Simulation summary

crystal, symmetry, case, theory, remark, result, experimental value
MgSc4ZnO8, R3m, "neutral O vacancy (next to 3 Sc and 1 Zn), 28-atom cell, from the pure elements", HSE06, -, formation energy E_f 6.03 eV, -
Y2Sc2GaN5, R3m, "silicon substituting for nitrogen (next to 3 Ga and 3 Y), substituted fraction x = 1/15", LDA, -, calculated largest gap near EF 0.347 eV; calculated electronic gap between occupied and empty levels 0.000 eV, -
rubidium cobalt trifluoride, P4/mmm, -, r2SCAN, -, maximum spin magnetic moment on a single atom 2.734 Bohr magnetons, "RbCoF3 (phase not stated): ordered moment 3 μB (for Co, 4.2 K)"
YPt2Ni3, P6/mmm, -, HSE06, -, density of electronic states g(E) within roughly 0.4 eV on either side of the Fermi level 0.390 states/eV per atom, -
IrAgBi2O8, P2/m, -, HSE06, -, density of electronic states g(E) within roughly 0.4 eV on either side of the Fermi level 0.347 states/eV per atom, -
Pb7S4Se3, P1, "neutral selenium-on-sulfur antisite (site 3 of 4), supercell size: 28 atoms", PBEsol, -, greatest distance moved by any host atom 0.092 Å, -
Cu2GeS3, Cmc21, "In substituting for Ge, 1 in 6", HSE06, -, calculated largest gap near EF 1.297 eV; calculated electronic gap between occupied and empty levels 0.000 eV, undoped Cu2GeS3 (Cc): band gap 1.59 eV (exciton photoluminescence)
Sc2GeN(11-20) surface, P6_3/mmc, 8.0 Å thick film, HSE06, -, calculated Eg 0.00 eV, -
USb2, P4/nmm, -, MS0, -, density of electronic states g(E) within roughly 0.4 eV on either side of the Fermi level 2.062 states/eV per atom; maximum spin magnetic moment on a single atom 1.947 Bohr magnetons, "ordered moment 1.9 μB (ZrSiS type, for U)"
MnPtSe4, C2/m, "Cr substituting for Mn, 1 in 6", r2SCAN+rVV10, not the ground state, ΔE_sub -0.09 eV, -
Sc3Pd2, R-3, "tungsten substituting for scandium (10-fold site), substituted fraction x = 1/18", r2SCAN+SOC, -, density of electronic states g(E) within roughly 0.4 eV on either side of the Fermi level 0.961 states/eV per atom, -
Fe3SnGe, -, "(10-11)-oriented film, roughly 8 angstroms thick, using the ordered phase's crystallographic axes, outermost iron atoms replaced by ruthenium", HSE06, -, calculated Eg 0.00 eV, -
NbVMo3, C2/c, "tungsten substituting for molybdenum (next to 7 Mo, 6 Nb and 1 V), substituted fraction x = 1/18", r2SCAN+rVV10, -, density of electronic states g(E) within roughly 0.4 eV on either side of the Fermi level 0.594 states/eV per atom, -
K2TeBr4I2(001) surface, C2/m, 12.9 Å thick film, HISS, -, calculated lowest direct band-gap energy E_dir 2.938 eV, -
LaO2, C2/m, -, HSE06, -, average volume per atom 15.4 Å³/atom, -
Ti2W2CN, I-4m2, "(100) surface, 8.4 Å film", HSE06, -, work function φ 3.89 eV, -
YMnCo4, F-43m, "Fe substituting for Mn, 1 in 4", HSE06, -, density of electronic states g(E) within roughly 0.4 eV on either side of the Fermi level 0.345 states/eV per atom; spin polarisation near the Fermi level 7.19 %; total spin magnetic moment of the cell 42.52 Bohr magnetons; maximum spin magnetic moment on a single atom 4.278 Bohr magnetons, -
Co4CuAgSn8, C2/m, -, r2SCAN, -, formation energy 0.07 eV atom⁻¹, -
Mg4In5Ga, P4/mmm, "germanium substituting for gallium, substituted fraction x = 1/4", r2SCAN, doubtful, ΔE_sub 0.38 eV, -
MgNiSi(010) surface, Pnma, 9.9 Å thick film, r2SCAN, -, mean nearest-neighbor separation 2.396 Å; distance between the top and bottom atomic planes of the slab 8.147 Å; shortest interatomic distance 2.203 Å, -
Hf3Zr3AuSb2, P31m, "bismuth substituting for antimony, substituted fraction x = 1/6", HSE06, -, density of electronic states g(E) within roughly 0.4 eV on either side of the Fermi level 0.452 states/eV per atom, -
Sc4TiAl3, P4/mmm, "lutetium substituting for scandium, substituted fraction x = 1/16", PBEsol, -, ΔE_sub 0.21 eV, -
Au3Ag7Sn, P3m1, "neutral tin interstitial, 33-atom simulation cell, with respect to the elemental phases", r2SCAN, "doubtful: the cells may differ in a second way, such as a distortion that only some of them made, so their differences needn't come from the stated change", formation energy E_f -0.52 eV, -
Ga2AlNAs2(010) surface, Cm, 5.6 Å thick film, r2SCAN+SOC, -, ionisation energy 5.41 eV, -
Mg4SbAsN, Cmcm, -, PET-OMAD-S (machine-learned potential), -, maximum zone-centre vibrational frequency of the computational cell 528.2 1/cm; alloy formation enthalpy from the I4/mmm parent compounds Mg4Sb2N and Mg4As2N 18.31 meV atom⁻¹, -
Mg3CTe, Pm-3m, -, PBEsol, -, calculated Eg 0.73 eV, -
InGaAs2, -, "(110) film, about 8 Å thick, with P for the outermost As", PBEsol, -, electron affinity 4.09 eV, -
TiPtNiZn, I-4m2, -, optB88-vdW, -, density of electronic states g(E) within roughly 0.4 eV on either side of the Fermi level 0.665 states/eV per atom, -
UFe2Si2(100) surface, I4/mmm, 3.9 Å thick film, PBEsol, doubtful, specific surface energy 1.87 J m⁻², -
Nb2Mo6C3N5, P3m1, -, PBEsol, -, formation energy -0.57 eV atom⁻¹, -
Y2LuAlO6, R-3, "neutral missing yttrium atom, supercell size: 30 atoms", r2SCAN, doubtful, total spin magnetic moment of the cell 3 Bohr magnetons, -
Mg6MnGa2, P-62m, -, PBEsol+DMFT, not the ground state, max. long-lived d moment (PM state) 3.445 Bohr magnetons; instantaneous d-shell moment (maximum over sites) 3.563 Bohr magnetons, -